Benchmark for CdGa2S4 (I-4)

Lattice constant c
- calculated, DFT-LDA: 10.11 Å
- experiment: 10.16 Å (defect chalcopyrite, powder, 300 K, X-ray diffraction)

Density
- calculated, DFT-LDA: 4.221 g/cm³
- calculated, HSE06+D3: 4.13 g/cm³
- experiment: 4.03 g/cm³ (defect chalcopyrite)
- experiment: 3.97 g/cm³ (tetragonal chalcopyrite type, directly measured)
- experiment: 4.032 g/cm³ (tetragonal chalcopyrite type, calculated from lattice parameters)
- experiment: 3.94 g/cm³ (tetragonal chalcopyrite type, directly measured)

Lattice constant a
- calculated, DFT-LDA: 5.439 Å
- experiment: 5.536 Å (defect chalcopyrite, powder, 300 K, X-ray diffraction)
- experiment: 5.577 Å (defect chalcopyrite, 298 K)
- experiment: 5.576 Å (diffraction)
- experiment: 5.53 Å